Calculated properties

According to PET-OMat-S (machine-learned potential), Ba2AgAs (R3m) has a Voigt–Reuss–Hill shear modulus of 9.88 GPa, a modulus of elasticity (Hill average) of 25.34 GPa, a stiffness matrix element C11 of 38.13 GPa, a stiffness matrix element C12 of 16.92 GPa, a stiffness matrix element C13 of 11.08 GPa and a stiffness matrix element C33 of 25.54 GPa.
According to rVV10, SSeV (P3m1, trigonal) (lattice fixed to that of HfSSe) has a total magnetic moment per atom of 0.36 μB/atom.
According to DFT-PBEsol, AlPSSe3 (P1, triclinic) has a direction-averaged n(0) of 2.610.
At the DFT-PBEsol level, Al3As2InN2 (P3m1, trigonal) ((11-20) plane strained biaxially by -1%) shows a cell volume per atom of 17.3 Å3/atom.
At the DFT-HSE06 level, Al3N4Sc (Amm2, orthorhombic) ((010) plane strained biaxially by +2%) shows a calculated smallest direct gap of 4.364 eV.
At the DFT-PBEsol level, AlGa2Zr (P4/mmm, tetragonal) shows a lattice parameter along the a axis of 4.089 angstrom, a c-axis length of 3.999 angstrom, a density ρ of 6.399 g/cc and an avg. NN distance r_NN of 2.860 angstrom.
According to rev-vdW-DF2, CGaHfTa (P-3m1, trigonal) ((11-20) plane strained biaxially by -0.5%) has a calculated band gap of 0.00 eV.
According to DFT-HSE06, Cu2LaLuO2S2 (P4mm, tetragonal) has a calculated smallest direct gap of 2.441 eV.
At the HSE12 level, AlVO4 (Cmcm) shows a calculated band gap of 5.26 eV.
According to DFT-HSE06, MgO4Sn3 (Amm2, orthorhombic) has a calculated smallest direct gap of 2.940 eV and a harmonic average of the effective mass of holes over crystal directions of 0.730 m0.
According to DFT-r2SCAN, RbScO2 (P63/mmc) (at 3 GPa) (remark: without LO-TO splitting) has a highest optical phonon frequency at Γ of 614 cm⁻¹.
At the BEEF-vdW level, ZrTiV10 (C2/m) shows a formation enthalpy of 0.09 eV per atom.
According to DFT-HSE06, tetragonal AgTe2Tm has a largest local magnetic moment (spin contribution) of 1.970 μB.
According to DFT-PBEsol, ZrNi2Zn3 (P6/mmm) has a formation enthalpy of -0.36 eV per atom.
According to DFT-PBEsol, Au2GaY3 (P4/mmm, tetragonal) (-0.75% [100] uniaxial strain) has a cell volume per atom of 22.2 Å3/atom.
According to DFT (LDA), Ag2Cl3Na (I4/mmm, tetragonal) has a calculated smallest direct gap of 2.708 eV.
At the PET-OMat-S (machine-learned potential) level, CsLiSe2Zn (I-4m2, tetragonal) shows a Voigt–Reuss–Hill shear modulus of 14.62 GPa, a modulus of elasticity (Hill average) of 36.26 GPa, a stiffness matrix element C11 of 56.11 GPa, a stiffness matrix element C12 of 8.25 GPa, a stiffness matrix element C13 of 13.65 GPa and a stiffness matrix element C33 of 31.11 GPa.
At the r2SCAN+D3(BJ) level, Pt3S4Se2 (C2/m, monoclinic) shows an ω_max(Γ) of the simulation cell of 348.4 cm⁻¹.
According to DFT-HSE06, CsH5K2Rb2 (C2/m, monoclinic) has a cell volume per atom of 26.6 Å3/atom.
According to DFT-r2SCAN, CrNbRuTa (P4mm, tetragonal) has a frequency of the lowest Γ-point optical mode (negative values denote imaginary frequencies) of 115.1 cm⁻¹.
According to PET-OMAD-S (machine-learned potential), Al3B2P3Sb2 (R3m, rhombohedral) (remark: without LO-TO splitting) has a highest optical phonon frequency at Γ of 675 cm⁻¹.
According to CAM-B3LYP, hexagonal GaP has a calculated band gap of 4.84 eV. Measurements on GaP (P63mc) find a band gap of 2.19 eV (nanostructure, film, 10 K, photoluminescence excitation).
At the r2SCAN+SOC level, B2 AlRu (-2.4% [001] uniaxial strain) shows a ρλ figure of merit for basal-plane transport of 5.873 10⁻¹⁶ Ω m², a (ρλ)_c of 5.312 10⁻¹⁶ Ω m², an elastic strain energy of 6.409 meV per atom and a σ (uniaxial, tension positive) of -6.460 GPa.
According to DFT-PBEsol, LaPtSi (I41md, tetragonal) ((001) plane strained biaxially by -0.5%) has a frequency of the lowest Γ-point optical mode (negative values denote imaginary frequencies) of 69.01 cm⁻¹.
At the DFT-r2SCAN level, SrCa2As2 (P-3m1) (+2.4% biaxial strain in the (0001) plane, other dimensions held) shows a frequency of the lowest Γ-point optical mode (negative values denote imaginary frequencies) of 88.37 cm⁻¹, an average electronic part of the relative permittivity of 6.463, a direction-averaged n(0) of 2.542 and a birefringence n_∥ − n_⊥ relative to the optic axis of 0.083.
According to DFT-r2SCAN, In3N7Sc4 (R3m, rhombohedral) (-1.5% [0001] uniaxial strain) has a mean ε_trans of 0.297 %.
At the HSE06+D3(BJ) level, HfPtS6Sn (P3m1, trigonal) shows a calculated band gap of 1.23 eV.
According to rVV10, Na3PS4 (Pmn21, orthorhombic) has a calculated band gap of 2.60 eV. As measured, Na3PS4 (P-421c) has a band gap of 4.05 eV (powder, UV-vis diffuse reflectance).
At the DFT-HSE06 level, Mg4N6PTa (Cm, monoclinic) (remark: doubtful: it includes the strain energy of another functional's geometry) shows a formation enthalpy of -1.04 eV per atom.
According to DFT-r2SCAN, NNi3Sn (Pm-3m, cubic) has a lattice parameter along the a axis of 3.867 angstrom, a density ρ of 8.866 g/cc, an avg. NN distance r_NN of 2.094 angstrom, a shortest center-to-vertex distance in the N coordination polyhedron of 1.934 angstrom and a d_max from N to its first coordination shell of 1.934 angstrom.
At the DFT-PBEsol level, CuIr2W (I4/mmm, tetragonal) shows a bulk elastic modulus of 326 GPa.
At the rigid-ion Morse (force field) level, GeMg2O4 (Cmc21, orthorhombic) (remark: without LO-TO splitting) shows a highest optical phonon frequency at Γ of 829 cm⁻¹. As measured, GeMg2O4 (Fd-3m) has a highest zone-centre phonon of 777 cm⁻¹ (powder, Raman).